How well do first-principles methods describe K3H5P4O14 (C2/c)?

Volume. Calculations give 12.58 Å³/atom with r²SCAN. In the lab it is 12.66 Å³/atom (diffraction).